First-principles data

## laurionite-type BaHOCl(010), 9.5 Å thick film
HSE06 hybrid DFT results
calculated direct band gap: 5.778 eV

## BeZn2Te3 (space group Imm2), (100) surface, 6.3 Å film
r2SCAN meta-GGA results
calculated direct band gap: 2.229 eV

## RaO, (11-20) slab, thickness: approx. 12 Å
DFT (PBEsol) results
calculated direct band gap: 1.195 eV

## CuInS2 (space group Pnma, no. 62)
N12 results
calculated direct band gap: 0.504 eV
experiment: CuInS2 (I-42d): band gap = 1.5 eV (optical absorption and thermoreflectance)